DFT results

1. Ni₄Hg₃Ge in Fmmm, orthorhombic: DFT-LDA calculated energy band gap 0.00 eV
2. Ni4Zn3Ge in I4/mmm, (100) surface, 7.7 Å film: DFT-LDA calculated energy band gap 0.00 eV
3. AuAsTe (010) in Pnma, orthorhombic, 9.0 Å thick film: HSE06 hybrid DFT calculated energy band gap 0.19 eV
4. FeCo₄Ni₄ (001) in I4/mmm, tetragonal, 6.9 Å thick film: DFT (PBEsol) calculated energy band gap 0.00 eV
5. Nb₂W₂Mo₃ (001) in C2/m, monoclinic, 14.1 Å thick film: HSE06 hybrid DFT calculated energy band gap 0.00 eV
6. YScAu₂Ga₂ (112̄0) in P3̄m1, trigonal, 8.8 Å thick film: optB88-vdW calculated energy band gap 0.00 eV
7. ordered Hf₂.₅Ti₀.₅Rh₂ (110) in P4/mmm, tetragonal, 9.2 Å thick film: HSE06 hybrid DFT calculated energy band gap 0.00 eV
8. ordered YAs₀.₅Sb₀.₅ (112̄0) in P6₃/mmc, hexagonal, 4.2 Å thick film: HSEsol calculated energy band gap 1.43 eV
9. Pd3CuZn in Cmcm, (001) surface, 4.0 Å film: r2SCAN meta-GGA calculated energy band gap 0.00 eV
10. Hf₂MnIn (110) in P4/mmm, tetragonal, 4.4 Å thick film: v2-sregTM calculated energy band gap 0.00 eV
11. AgSn₄ in Ccce, orthorhombic: HSE06 hybrid DFT calculated energy band gap 0.00 eV
12. Ga2AlN3 in C2221, (110) surface, 8.5 Å film: r²SCAN+D3(BJ)-ATM+SOC calculated energy band gap 0.22 eV; vs expt.: Ga2AlN3 (alloy, P63mc): band gap 4.09 eV (film, photoluminescence peak)
13. Mo₂Pt₄Ni₃ in C2/m, monoclinic: HSE06 hybrid DFT calculated energy band gap 0.00 eV
14. HfCu2In, (110) film, about 9 Å thick, with Au for the outermost Cu: HSE06 hybrid DFT calculated energy band gap 0.00 eV
15. CoNi2, (001) film, about 10 Å thick, with Pt for the outermost Ni: HSE03 calculated energy band gap 0.00 eV
16. Ca3Cu3As2Sb in P-62m: r2SCAN meta-GGA calculated energy band gap 0.00 eV
17. NpAsS in P4/nmm, (100) surface, 5.7 Å film: MS1 calculated energy band gap 0.22 eV
18. CdZn3Se3Te in R3m: r2SCAN meta-GGA calculated energy band gap 1.33 eV
19. La₃IrO₇ in Cmcm, orthorhombic: HSE06 hybrid DFT (remark: doubtful) calculated energy band gap 0.94 eV
20. BeHg₃Te₄ (100) in I4̄2m, tetragonal, 15.7 Å thick film: TASK (remark: doubtful: the cells may differ in a second way, such as a distortion that only some of them made, so their differences needn't come from the stated change) calculated energy band gap 1.36 eV
21. Ti₄Fe₅Al (110) in P4/mmm, tetragonal, 8.2 Å thick film: DFT (PBEsol) calculated energy band gap 0.00 eV
22. RuCu, (11-20) film, about 8 Å thick, with Ir for the outermost Ru: PBEsol+DMFT calculated energy band gap 0.00 eV
23. aluminum monophosphide (AlP) in P4₂/mnm, tetragonal, (001) facet, 11.7 Å thick film: PBEsol+D3(BJ) calculated energy band gap 1.81 eV; vs expt.: bulk AlP (F-43m): band gap 2.45 eV (300 K)
24. NbW8 in I4/mmm, (100) surface, 19.0 Å film: HSE06 hybrid DFT calculated energy band gap 0.00 eV